Task: estimate the r2SCAN+SOC result for a Zr atom occupying a Ti lattice site (13-fold site) in Ti4MnCu (P4/mmm, No. 123) (1 in 16).
Answer: substitution energy 0.49 eV

Q: What does DFT-PBEsol give for CaPbGeO4 (Fdd2, No. 43)?
A: The S-wave velocity of the polycrystalline material is 2.107 km s⁻¹ and the θ_D^el is 287.3 K.

Task: estimate the N12 result for a (001) film of Au6Cu5In (about 13 Å thick ({110} on the underlying cubic axes)).
Answer: electronic density of states near the Fermi level (within about 0.2 eV) 0.263 states/eV per atom

Q: What does DFT-PBEsol give for a (100)-cut slab of CeCoGeH (about 10 Å thick, with Y for the outermost Ce)?
A: The vertical height h between the lowest and highest atoms is 8.252 Å and the nearest-neighbour distance from a substitution site to the rest of the slab is 2.228 Å.

Task: estimate the MVS result for a Sb atom occupying a W lattice site in barium tungstate (BaWO4) (C2/c, No. 15) (1 in 4).
Answer: net spin magnetization integrated over the cell 1 μ_B and maximum atom-resolved spin moment 0.171 μ_B

Q: What does r2SCAN+D3(BJ)-ATM give for a neutral H interstitial in Na3POS3 (Cmc21) (32-atom cell)?
A: The net spin magnetization integrated over the cell is 1 μ_B and the maximum atom-resolved spin moment is 0.128 μ_B.

Q: What does DFT-HSE06 give for the Pb3Sn2S5(100) surface (C2/m, No. 12) (10.6 Å film)?
A: The conduction band minimum below the vacuum level is 4.54 eV.

Task: estimate the DFT-PBEsol result for Sr2CuPAs (Cmc21, No. 36).
Answer: electronic density of states near the Fermi level (within about 0.4 eV) 0.525 states/eV per atom

Task: estimate the vdW-DF3-opt2 result for the (100) surface of HfV2P (Cmcm) (8.3 Å film).
Answer: work function 3.87 eV

Task: estimate the DFT-HSE06 result for MgPb2HgSe4 (I-42m).
Answer: calculated E_gap 1.13 eV

Q: What does DFT-PBEsol give for the BaIr2BAs(100) surface (I4mm, No. 107) (9.9 Å film)?
A: The calculated E_gap is 0.00 eV.

Q: What does MACE-MPA-0 (machine-learned potential) give for the (100) surface of Pt2Ni5 (C2/m) (7.9 Å film)?
A: The surface energy γ is 2.43 J/m^2.

Q: What does SCAN+rVV10 give for a free-standing 2D crystal of HfSn3S5Se3 (Pm, No. 6) (1 layer)?
A: The calculated E_g (direct) is 1.136 eV.

Q: What does LDA+U give for the K2PuCl6(110) surface (C2/m, No. 12) (17.6 Å film) (remark: doubtful: it includes the strain energy of another functional's geometry)?
A: The surface energy γ is 0.06 J/m^2.

Q: What does SevenNet-l3i5 (machine-learned potential) give for high-pressure uranium(VI) oxide?
A: The volume per atom is 13.9 Å^3/atom.
In experiments on UO3 (Pm-3m), the volume is 17.82 Å³/atom (diffraction).

Q: What does HISS+SOC give for the Pb3Zn2S2Te3(010) surface (Cm, No. 8) (8.2 Å film)?
A: The conduction band minimum below the vacuum level is 4.07 eV.

Q: What does DFT-r2SCAN give for CaPt2AlSi (P4/nmm)?
A: The cell length a is 4.163 Å and the cell parameter along the c axis is 10.35 Å.

Q: What does DFT-PBEsol give for the Pd3S2(10-11) surface (R32, No. 155) (13.1 Å film)?
A: The electronic density of states near the Fermi level (within about 0.2 eV) is 0.406 states/eV per atom.

Task: estimate the DFT-HSE06 result for the (110) surface of Ta4NbMo5 (P4/mmm) (9.0 Å film).
Answer: work function 4.69 eV

Q: What does DFT (LDA) give for Bi substituting for P in black P (Cmce) (1 in 24) (remark: doubtful: it includes the strain energy of another functional's geometry)?
A: The substitution energy is 0.72 eV.

Q: What does DFT (LDA) give for In substituting for Zn (site 1 of 4) in Cd2Zn4S3Se3 (Pm) (1 in 8) (remark: doubtful: it includes the strain energy of another functional's geometry)?
A: The substitution energy is 1.20 eV.

Q: What does DFT-r2SCAN give for a neutral O vacancy (site 2 of 3) in Li2MnTeO6 (C2) (30-atom cell) (remark: doubtful: a reported test of magnetic order or of stability may not show what is said of it)?
A: The largest displacement of a host atom is 1.546 Å.

Task: estimate the DFT-r2SCAN result for a neutral Na vacancy in Na2CdBr4 (Cmmm) (28-atom cell).
Answer: net spin magnetization integrated over the cell 1 μ_B and maximum atom-resolved spin moment 0.090 μ_B

Task: estimate the HSE06+D3 result for a free-standing 2D crystal of ZrGeSeTe3 (Cmc21, No. 36) (2 layers).
Answer: cleaving energy 0.26 J/m^2